Computed values

1. InSbSeTe2 (space group R3m), sheet, 1 layer: HSE03 (remark: doubtful) ionization potential 5.66 eV
2. NbPS (space group Immm, no. 71), (001) surface plane, d_slab = 18.0 Å: MACE-MPA-0 (machine-learned potential) surface energy 1.54 J/m2
3. InGaAsBi (space group R3m, no. 160): PET-OMat-S+D3(BJ) (machine-learned potential) elastic constant C44 18.94 GPa, Poisson's ratio (Hill average) 0.290, longitudinal speed of sound in a polycrystal 3.444 km/s, transverse speed of sound in a polycrystal 1.872 km/s, elastic Debye temperature 199.5 K
4. ZrWN₂ (space group P6̄, no. 174): MACE-MPA-0 (machine-learned potential) volume 11.6 Å³/atom
5. YTiSi (space group P4/nmm): PET-OMat-S (machine-learned potential) volume 20.6 Å³/atom
6. Si, Bi_Si, 1-in-54 replacement: r²SCAN substitution energy 1.82 eV
7. GaP, (110) surface plane, d_slab = 11.7 Å: revPBE ionization potential 5.29 eV [experiment: ionisation energy = 6.01 eV ((110) face)]
8. InVO₄-V: PBE shortest distance between two atoms 1.750 Å
9. BN (space group F4̄3m, no. 216): PBE0@PBE computed band gap 6.51 eV [experiment: band gap = 6.4 eV (zincblende, 300 K, indirect)]
10. SnBiSbTe4 (space group R3m), sheet, 1 layer: r2SCAN+rVV10 (remark: doubtful: it includes the strain energy of another functional's geometry) formation energy -0.18 eV/atom
11. ScGaAlN3 (space group P3m1): B3LYP computed widest gap near the Fermi level 4.234 eV, computed gap between filled and empty levels 4.234 eV
12. CuSi₂P₃ (space group P3m1, no. 156), V_P× (next to 1 Cu and 3 Si), 24-atom supercell, referenced to the pure elements: PBE formation energy 1.04 eV
13. rhombohedral LiNbO₃ (space group R3c, no. 161), (112̄0) surface plane, d_slab = 10.3 Å: SevenNet-l3i5 (machine-learned potential) surface energy 0.91 J/m2
14. MoGeSi (space group Pmn2₁, no. 31), (100) surface plane, d_slab = 8.4 Å: PBE density of states within about 0.2 eV of the Fermi level 0.328 states/eV per atom
15. Cu2Sb (space group P4/nmm), (100) surface, 6.1 Å film: revPBE density of states within about 0.2 eV of the Fermi level 0.626 states/eV per atom
16. ordered Ta₀.₅Nb₀.₅N (space group Pmm2, no. 25), C_N (next to 2 Nb and 4 Ta), 1-in-16 replacement: LDA (remark: doubtful) density of states within about 0.4 eV of the Fermi level 0.176 states/eV per atom
17. HfZrO4 (space group Pmmn): rev-vdW-DF2 computed smallest direct gap 4.180 eV
18. Y₂Sc₂InN₅ (space group I4/mmm, no. 139), C_N (next to 5 Sc and 1 Y), 10% C doping: PBE lattice constant a 3.358 Å, lattice constant c 23.71 Å, mean distance from the doped site to its 6 nearest neighbours 2.366 Å, change in volume per atom 1.026 %
19. Co (space group Fm-3m), (001) surface, 3.5 Å film: PBEsol mean distance to the nearest neighbour 2.335 Å, distance between the film's outermost nuclei 1.563 Å, shortest distance between two atoms 2.335 Å
20. ordered GaSe₀.₈₇₅S₀.₁₂₅, atomically thin sheet: HSE06@PBE (remark: doubtful) electron affinity 3.42 eV
21. ordered In₀.₅Ga₀.₂₅Al₀.₂₅N (space group P3m1, no. 156), (112̄0) surface plane, d_slab = 5.1 Å: LDA ionization potential 5.43 eV
22. TiSnS₄ (space group C2/m, no. 12), atomically thin sheet, 1 monolayer: PBE+D3(BJ) cleavage energy 0.39 J/m2
23. CsBiF₆ (space group R3̄, no. 148): PBEsol formation energy -2.25 eV/atom
24. ordered WS₁.₇₅Te₀.₂₅ (space group P3m1, no. 156): r²SCAN computed widest gap near the Fermi level 0.393 eV, computed gap between filled and empty levels 0.393 eV
25. hexagonal close-packed Ni, (101̄0) surface plane, d_slab = 12.9 Å: PBE magnetic moment 0.67 μB/atom
26. beta-LiAl (space group Fd-3m), (110) surface, 11.2 Å film: PBE surface energy 0.73 J/m2
27. AlN: HSE06@PBE computed band gap 5.39 eV [experiment: band gap = 6.2 eV (wurtzite, 298 K)]
28. beta-Sn-type InSb, (100) surface plane, d_slab = 5.8 Å: r2SCAN+SOC (remark: doubtful: it includes the strain energy of another functional's geometry) surface energy 0.19 J/m2
29. TiTaGe2Si2 (space group F222): LDA density of states within about 0.4 eV of the Fermi level 0.314 states/eV per atom
30. Rh, (110) surface plane, d_slab = 5.3 Å: LDA work function 5.08 eV [experiment: work function = 4.86 eV (single crystal, (110) face, recommended value from a review of measurements)]
31. ZnTe, (110) surface plane, d_slab = 13.1 Å: HSEsol computed band gap 2.33 eV [experiment: bulk ZnTe (F-43m): band gap = 2.26 eV (298 K)]
32. ordered Cd₀.₆Hg₀.₄Se (space group I4̄m2, no. 119): PET-OMAD-S (machine-learned potential) formation energy -0.42 eV/atom